DFT results

compound & space group & observed & functional & result \\
\hline
KMnMo$_{2}$O$_{8}$ & No. 2 & - & r²SCAN+U & effective electron mass at 7° to the [01$\bar{1}$] direction 8.1 mₑ; effective mass of conduction electrons along a direction inclined 17° to the reciprocal lattice vector a* 18 mₑ \\
Lu2GeO5 & C2/c & - & r²SCAN & energy above the ground-state hull 19 meV atom⁻¹; cohesive energy (E$_{coh}$) 6.48 eV per atom; volumetric mass density 7.73 g/cm3 \\
Sr$_{2}$FeO$_{4}$ & No. 14 & - & HSE & calculated energy band gap 2.43 eV \\
SrMoSbO6 & P-31c & - & r²SCAN+U & shear modulus 40.8 GPa; Young's modulus (Y) 107 GPa; Poisson ratio (ν) 0.32; volumetric mass density 5.13 g/cm3; bulk modulus 83.4 GPa; A^U 1.6 \\
Cs3Ce2PaSe6 & C2/m & - & r²SCAN+rVV10 & number of electrons in occupied 5f states per Pa atom 1.9; E$_{F}$-referenced center of mass of the occupied Pa 5f partial DOS -1.18 eV; number of electrons in occupied 4p states per Se atom 4.8; E$_{F}$-referenced center of mass of the occupied Se 4p partial DOS -3.66 eV \\
Sr$_{2}$Pd$_{3}$Ge$_{2}$ & No. 12 & - & r²SCAN & Sr-4d N(E$_{F}$) per eV per Sr atom 0.15; Pd-4d N(E$_{F}$) per eV per Pd atom 0.14; Ge-4s N(E$_{F}$) per eV per Ge atom 0.012; Ge-4p N(E$_{F}$) per eV per Ge atom 0.32 \\
Mn(PO$_{4}$)F & No. 2 & - & r²SCAN+U & C45 21.2 GPa; C46 -10.8 GPa; C56 -10.7 GPa \\
LaGa2Ge2 & I4/mmm & - & r²SCAN & density of states at the Fermi level 0.38 per eV per atom \\
YFe$_{2}$ & No. 141 & YFe2 (Fd-3m): saturation moment per atom 1 μB (10 K, saturation magnetisation) & r²SCAN & net magnetization 1.25 Bohr magnetons per atom \\
CoMnV4O12 & P1 & - & r²SCAN+U & electron effective mass m* 5.60 mₑ \\
La4Rh2Zn5 & P2/m & - & r²SCAN & unscreened intraband plasma energy 3.34 eV; smallest eigenvalue of the unscreened plasma frequency tensor 2.66 eV; lowest bulk plasmon energy 12.20 eV; plasmonic quality factor −ε$_{1}$/ε$_{2}$ at 633 nm 0.43; solar absorptance α$_{s}$ (opaque) 37 %; VLT (10 nm film) 29 % \\
Hf$_{6}$Ni$_{2}$N & No. 12 & - & r²SCAN & Drude plasma frequency 2.68 eV; RMS Fermi velocity 2.55 ×10⁵ m/s; bulk resistivity × electron mean free path 19.6 ×10⁻¹⁶ Ω m²; plasma frequency along the direction where it is lowest 1.86 eV; highest plasma frequency ω$_{p}$ in any direction 3.54 eV; ρλ along the most favorable axis 12.2 ×10⁻¹⁶ Ω m² \\
Ag$_{3}$BrF$_{3}$ & No. 12 & - & r²SCAN & formation enthalpy -1.02 eV per atom \\
ThBi$_{2}$ & No. 129 & - & r²SCAN+rVV10 & calculated energy band gap 0.00 eV \\
TiVW$_{2}$ & No. 71 & - & r²SCAN & mean net atomic charge of Ti from Bader analysis 1.16 e; mean net atomic charge of V from Bader analysis 0.47 e; mean net atomic charge of W from Bader analysis -0.82 e \\
LaPt$_{4}$ZnAl$_{2}$ & No. 166 & - & r²SCAN & width of the energy range where the principal components of Re ε differ in sign 0.00 eV; ⟨ε$_{2}$^inter⟩ (800–2500 nm) 39 \\
Li$_{2}$CdNpF$_{8}$ & No. 82 & - & r²SCAN & saturation magnetisation μ_0M_s 0.24 T \\
Ta$_{5}$Nb$_{7}$ & No. 65 & - & r²SCAN & volume per atom 18.0 Å3/atom \\
MgZrAu & P-62m & - & r²SCAN & magnitude of the Zr quadrupole coupling constant 23.9 MHz; highest NQR transition frequency for Zr 6.52 MHz \\
PdPuI6 & C2/m & - & HSE & calculated energy band gap 0.79 eV \\
Na3PaNb2N6 & C2/m & - & r²SCAN & electron effective mass m* 0.80 mₑ \\
Rb$_{2}$Cu$_{3}$CoF$_{12}$ & No. 12 & - & HSE & calculated minimum vertical gap between the valence and conduction bands 0.13 eV \\
MgCo$_{2}$Ge & No. 225 & - & r²SCAN & number of electrons in occupied 3d states per Co atom 8.1; E$_{F}$-referenced center of mass of the occupied Co 3d partial DOS -1.93 eV; number of electrons in occupied 4s states per Ge atom 1.5; E$_{F}$-referenced center of mass of the occupied Ge 4s partial DOS -10.01 eV; number of electrons in occupied 4p states per Ge atom 3.5; E$_{F}$-referenced center of mass of the occupied Ge 4p partial DOS -4.52 eV \\
Zr6InC & R-3 & - & r²SCAN & number of electrons in occupied 4d states per Zr atom 3.0; E$_{F}$-referenced center of mass of the occupied Zr 4d partial DOS -1.56 eV; number of electrons in occupied 5s states per In atom 1.2; E$_{F}$-referenced center of mass of the occupied In 5s partial DOS -6.05 eV; number of electrons in occupied 5p states per In atom 2.7; E$_{F}$-referenced center of mass of the occupied In 5p partial DOS -2.03 eV \\
C$_{2}$H$_{12}$F$_{6}$N$_{2}$Si & No. 58 & - & r²SCAN+rVV10 & electron effective mass along c 0.69 mₑ; electron effective mass m$_{e}$* along the b direction 1.3 mₑ; a-axis electron effective mass 1.9 mₑ \\
K$_{6}$CdF$_{8}$ & No. 225 & - & HSE & calculated energy band gap 6.81 eV \\
Tl$_{2}$GaCl$_{3}$ & No. 71 & - & r²SCAN+rVV10 & number of electrons in occupied 3p states per Cl atom 5.4; band center ε_3p − E$_{VBM}$ of occupied Cl states -2.74 eV \\
TaMnPt$_{6}$ & No. 123 & - & r²SCAN & net magnetization 0.62 Bohr magnetons per atom \\
Mg$_{3}$Zn$_{11}$ & No. 71 & - & r²SCAN & nearest-neighbour Zn–Zn distance 2.50 angstrom; d$_{NN}$(Mg–Zn) 2.84 angstrom \\
EuNiGe & No. 14 & - & r²SCAN & C11 101 GPa; C12 32.3 GPa; C13 42.9 GPa; C22 93.6 GPa; C23 56.4 GPa; C33 106 GPa \\
NaGaS$_{3}$ & No. 4 & - & r²SCAN & energy above the ground-state hull 68 meV atom⁻¹; cohesive energy (E$_{coh}$) 3.40 eV per atom; volumetric mass density 2.72 g/cm3 \\
TlInGa$_{2}$Br$_{8}$ & No. 119 & - & r²SCAN+rVV10 & mean net atomic charge of Tl from Bader analysis 0.74 e; mean net atomic charge of In from Bader analysis 0.80 e; mean net atomic charge of Ga from Bader analysis 1.41 e; mean net atomic charge of Br from Bader analysis -0.54 e \\